Calculated properties

At the PBE level, AlGaScN3 (P3m1) shows an atomic volume of 9.9 Å³ per atom.

At the PBEsol level, SnMoSi (P3_212) shows an atomic volume of 16.2 Å³ per atom.

According to r²SCAN, Zr3TiPd4Sn4 (P-43m) has an atomic volume of 21.0 Å³ per atom.

According to PBE, P2TaNbO8 (Immm) has an atomic volume of 9.8 Å³ per atom.

At the SCAN level, A15 Nb3Sn (Pm-3n) shows an atomic volume of 18.5 Å³ per atom. When Nb3Sn (Pm-3n) is measured, the volume is 18.33 Å³/atom (diffraction).

At the AM05 level, SiGe3 (P-4m2) shows an atomic volume of 22.6 Å³ per atom.

According to GFN1-xTB (tight binding), ordered Ga0.5Al0.5P (R3m) has an atomic volume of 21.9 Å³ per atom.

At the Buckingham (force field) level, columbite TiO2 shows an atomic volume of 10.0 Å³ per atom. Experiment gives TiO2 (P42/mnm) a volume of 10.39 Å³/atom (300 K, diffraction).

According to CHGNet 0.3.0 (machine-learned potential), fct PtCo has an atomic volume of 13.4 Å³ per atom. In the lab, it shows a volume of 13.34 Å³/atom (diffraction).

According to MACE-MPA-0 (machine-learned potential), Bi2O2Te (I4/mmm) has an atomic volume of 20.6 Å³ per atom.

According to PET-OMat-S (machine-learned potential), RuRe (R-3m) has an atomic volume of 14.5 Å³ per atom.

According to LDA, In4GaSb5 (Imm2) has an atomic volume of 32.5 Å³ per atom.

According to CHGNet 0.3.0 (machine-learned potential), B20 NiSi has an atomic volume of 11.5 Å³ per atom. Experimentally, NiSi (Pnma) has a volume of 12.09 Å³/atom (diffraction).

According to MACE-MPA-0 (machine-learned potential), AlInPSb (R3m) has an atomic volume of 27.4 Å³ per atom.

According to PET-OMat-S+D3(BJ) (machine-learned potential), Cd4STeSe2 (Pm) has an atomic volume of 29.2 Å³ per atom.

According to PBEsol, BiAgSCl2 (Cmcm) has an atomic volume of 23.2 Å³ per atom. In the lab, it shows a volume of 24.02 Å³/atom (diffraction).